Simulation summary

With HSE06 hybrid DFT, we obtain for Zn2GaPN4 in I-4 (+3% (001) biaxial strain) (remark: without LO-TO splitting) an ω_max(Γ) of 885 cm⁻¹. Calculations on SrMg4Sc in F-43m (+0.8% uniaxial strain along [110]) with HSE06 hybrid DFT (remark: without LO-TO splitting) yield an ω_max(Γ) of 316 cm⁻¹. Calculations on SrPb2Br5Cl in Cm with DFT (PBEsol) (remark: without LO-TO splitting) yield an ω_max(Γ) of 183 cm⁻¹. With rVV10, we obtain for SrCaBi4O8 in Cm (+2.4% (100) biaxial strain) (remark: without LO-TO splitting) an ω_max(Γ) of 635 cm⁻¹. Calculations on NaCl-type BaO with r2SCAN meta-GGA (remark: doubtful: two programs disagree under PBEsol; without LO-TO splitting) yield an ω_max(Γ) of 105 cm⁻¹. In the lab, it shows a highest zone-centre phonon of 146 cm⁻¹ (infrared TO mode). Calculations on Sc4Au3Cd in R-3m (under 3 GPa) with HSE06 hybrid DFT (remark: without LO-TO splitting) yield an ω_max(Γ) of 234 cm⁻¹. With SOGGA, we obtain for CaNiN in P42/mmc (remark: without LO-TO splitting) an ω_max(Γ) of 875 cm⁻¹. With HSEsol+SOC, we obtain for MoPtAl2 in P4/mmm (-2% biaxial strain in the (001) plane) (remark: without LO-TO splitting) an ω_max(Γ) of 370 cm⁻¹. Calculations on Ca2Co4B4ON in Cmmm (+2.4% [100] uniaxial strain) with HSE06 hybrid DFT (remark: without LO-TO splitting) yield an ω_max(Γ) of 1152 cm⁻¹. Calculations on Cu2HgSiSe4 in I-42m (-4.5% (001) biaxial strain, out-of-plane dimension fixed) with HSE06 hybrid DFT (remark: without LO-TO splitting) yield an ω_max(Γ) of 473 cm⁻¹. With Stillinger-Weber (force field), we obtain for Hg5Se2Te3 in R3m (+1.5% uniaxial strain along [1-100]) (remark: without LO-TO splitting) an ω_max(Γ) of 205 cm⁻¹. Calculations on Mg4NiRh in Cmmm with PET-OMat-S (machine-learned potential) (remark: without LO-TO splitting) yield an ω_max(Γ) of 305 cm⁻¹. Calculations on hcp Co in P63/mmc with DFT-LDA (remark: without LO-TO splitting) yield an ω_max(Γ) of 276 cm⁻¹. Calculations on GaBP2 in R3m with rev-vdW-DF2 (remark: without LO-TO splitting) yield an ω_max(Γ) of 710 cm⁻¹. Calculations on SnGeO4 in Pmmm (+1.5% [100] uniaxial strain) with rigid-ion Morse (force field) (remark: without LO-TO splitting) yield an ω_max(Γ) of 939 cm⁻¹. With SevenNet-0 (machine-learned potential), we obtain for Cd3ZnSeTe3 in R3m (-1.5% biaxial strain in the (10-10) plane) (remark: without LO-TO splitting) an ω_max(Γ) of 191 cm⁻¹. Calculations on WPtNi in P4/nmm with PET-OMat-S (machine-learned potential) (remark: without LO-TO splitting) yield an ω_max(Γ) of 242 cm⁻¹. Calculations on CdZn4S3Se2 in R3m with PET-OMAD-S (machine-learned potential) (remark: without LO-TO splitting) yield an ω_max(Γ) of 329 cm⁻¹. Calculations on InGa2AlSb4 in C2/m with MACE-MPA-0 (machine-learned potential) (remark: without LO-TO splitting) yield an ω_max(Γ) of 207 cm⁻¹. Calculations on Y3RuNi2 in P4/mmm with SevenNet-0 (machine-learned potential) (remark: without LO-TO splitting) yield an ω_max(Γ) of 189 cm⁻¹. With r2SCAN meta-GGA, we obtain for LaRhSi in P4/nmm (remark: doubtful: it relaxed to a cell whose proportions differ from the given one's by over 8%; without LO-TO splitting) an ω_max(Γ) of 332 cm⁻¹. With GFN1-xTB (tight binding), we obtain for TiZr2S2Se4 in C2/m (+2.25% (010) biaxial strain, out-of-plane dimension fixed) (remark: doubtful: it relaxed to a cell whose proportions differ from the given one's by over 8%; without LO-TO splitting) an ω_max(Γ) of 282 cm⁻¹. Calculations on MoGeP in P4/nmm with r2SCAN meta-GGA (remark: without LO-TO splitting) yield an ω_max(Γ) of 349 cm⁻¹. Calculations on Ta8CuRuRh2 in I4/mmm with DFT (PBEsol) (remark: without LO-TO splitting) yield an ω_max(Γ) of 194 cm⁻¹.